{"compound": "As4InTh5", "space_group": "Cmcm", "method": "r²SCAN", "volume [Å³/atom]": 27.9}
{"compound": "La2PdGa", "space_group": "Imma", "method": "r²SCAN", "volume [Å³/atom]": 26.8}
{"compound": "BiCs3Se4", "space_group": "P2_12_12_1", "method": "r2SCAN+rVV10", "volume [Å³/atom]": 40.4}
{"compound": "Ca3CeKO13V3", "space_group": "P-1", "method": "r2SCAN+U", "volume [Å³/atom]": 13.9}
{"compound": "PW2", "space_group": "Pnma", "method": "r²SCAN", "volume [Å³/atom]": 14.9}
{"compound": "ReSi4V", "space_group": "P2_1/m", "method": "r²SCAN", "volume [Å³/atom]": 13.4}
{"compound": "Ni4ZnGe3", "space_group": "R3", "method": "r²SCAN", "volume [Å³/atom]": 12.4}
{"compound": "CrMgN4Ti2", "space_group": "I-4m2", "method": "r²SCAN", "volume [Å³/atom]": 9.3}
{"compound": "Cl2O6Tb4", "space_group": "R-3m", "method": "HSE", "volume [Å³/atom]": 17.6}
{"compound": "CdSi6Te18Y5", "space_group": "P321", "method": "r2SCAN+rVV10", "volume [Å³/atom]": 32.8}
{"compound": "La2MgSi2", "space_group": "Cmmm", "method": "r²SCAN", "volume [Å³/atom]": 25.9}
{"compound": "La2O4Sr", "space_group": "I-42d", "method": "r²SCAN", "volume [Å³/atom]": 15.3}
{"compound": "Cd30Hg4Te", "space_group": "P1", "method": "r2SCAN+rVV10", "volume [Å³/atom]": 22.5}
{"compound": "H2NaO4Sb", "space_group": "P-1", "method": "r2SCAN+rVV10", "volume [Å³/atom]": 10.9}
{"compound": "Cu2OCl2", "space_group": "Fddd", "method": "r²SCAN", "volume [Å³/atom]": 17.6, "experiment": "volume = 17.32 Å³/atom (293 K, diffraction)"}
{"compound": "SrPdF4", "space_group": "I4/mcm", "method": "r²SCAN", "volume [Å³/atom]": 15.1}
{"compound": "WRu6Si", "space_group": "P-6m2", "method": "r²SCAN", "volume [Å³/atom]": 13.7}
{"compound": "ordered Cd0.8Zn0.2S", "space_group": "P3m1", "method": "r2SCAN+rVV10", "volume [Å³/atom]": 23.9}
{"compound": "B4CrY", "space_group": "Pbam", "method": "r2SCAN+rVV10", "volume [Å³/atom]": 9.8, "experiment": "volume = 9.87 Å³/atom (diffraction)"}
{"compound": "Ba2O32Ta15", "space_group": "R-3", "method": "r²SCAN", "volume [Å³/atom]": 12.8, "experiment": "volume = 12.61 Å³/atom (diffraction)"}
{"compound": "TiNbIr3", "space_group": "I4mm", "method": "r²SCAN", "volume [Å³/atom]": 15.2}
{"compound": "GaMo3Si5", "space_group": "Fmm2", "method": "r²SCAN", "volume [Å³/atom]": 13.7}
{"compound": "HfTe3", "space_group": "P2_1/m", "method": "optB86b-vdW", "volume [Å³/atom]": 28.8}
{"compound": "Ni7Ta2Te", "space_group": "I4mm", "method": "r2SCAN+rVV10", "volume [Å³/atom]": 13.6}
{"compound": "Ag3CdNa8", "space_group": "P422", "method": "GGA-PBEsol", "volume [Å³/atom]": 26.8}
{"compound": "Cr16LaNb7", "space_group": "P-43m", "method": "r²SCAN", "volume [Å³/atom]": 15.0}
{"compound": "CsSc2Zr2N5", "space_group": "P21/m", "method": "r²SCAN", "volume [Å³/atom]": 15.5}
{"compound": "ordered Ba0.75Sr0.25Cu2Te2", "space_group": "Pm", "method": "r²SCAN", "volume [Å³/atom]": 25.6}
{"compound": "rock-salt YTe", "space_group": "Fm-3m", "system": "no spin", "method": "r²SCAN", "volume [Å³/atom]": 29.3, "experiment": "YTe (Fm-3m): volume = 28.57 Å³/atom (diffraction)"}
{"compound": "Ge3RhSr", "space_group": "P4/nmm", "method": "r²SCAN", "volume [Å³/atom]": 20.8}
{"compound": "BSCl", "space_group": "P3m1", "method": "optB86b-vdW", "volume [Å³/atom]": 16.7}
{"compound": "ordered Mg0.8Zn0.2O", "space_group": "R-3m", "method": "HSE", "volume [Å³/atom]": 9.4}